With DFT (PBEsol), we obtain for tetragonal InGaS2 (P4/mmm) (remark: doubtful) a mean Fermi velocity of 8.311 10⁵ m/s.

With PBE0, we obtain for orthorhombic HfSi2O6 (C222) ((100) plane strained biaxially by -2.4%) a theoretical band gap of 7.34 eV.

With DFT (PBEsol), we obtain for willemite-II silicon nitride a density of 3.461 g/cm³, a mean distance to the nearest neighbour of 1.748 Å, a lattice constant a of 6.457 Å and a shortest distance from Si to another atom of 1.748 Å. As measured, Si3N4 (amorphous) has a density of 3.1 g/cm³ (298 K).

Calculations on monoclinic Li4AgF5 (C2/m) ((001) plane strained biaxially by +1.5%) with DFT (PBE) yield a mean electron effective mass of 0.99 electron masses.

With DFT (PBE), we obtain for Mo3Sb7 (Im-3m) (at 4 GPa) (remark: doubtful) a density of states within about 0.4 eV of the Fermi level of 0.717 states/eV per atom.

Calculations on orthorhombic BaY2MnO5 (Immm) (+0.8% [100] uniaxial strain) with DFT (PBEsol) yield a density of states within about 0.2 eV of the Fermi level of 0.213 states/eV per atom, a spin polarisation near the Fermi level of -44.22 % and a largest spin moment on one atom of 3.727 μB.

Calculations on monoclinic GeC5Si2 (Cm) (+1% [100] uniaxial strain) with r2SCAN meta-GGA yield a volume of 9.6 Å³ per atom.

With PBE+U, we obtain for rhombohedral Fe2AlO4 (R3m) a volume of 10.5 Å³ per atom.

With DFT (PBEsol), we obtain for cubic CoCuRh4O8 (F-43m) (-1.5% [001] uniaxial strain) (remark: doubtful) a density of states within about 0.4 eV of the Fermi level of 0.435 states/eV per atom and a spin polarisation near the Fermi level of -26.83 %.

With WC, we obtain for monoclinic Ga3PAs2 (Cm) (remark: doubtful: it includes the strain energy of another functional's geometry) an energy relative to the Imm2 order of 6.556 meV/atom.

Calculations on B2 TiOs (Pm-3m) with DFT (PBE) yield a volume of 14.8 Å³ per atom. In experiments on it, the volume is 14.47 Å³/atom (diffraction).

Calculations on LuGa2AlS6 (R3) (+4.5% biaxial strain in the (0001) plane) with DFT (PBEsol) (remark: doubtful) yield an energy relative to the unstrained cell of 37.66 meV/atom.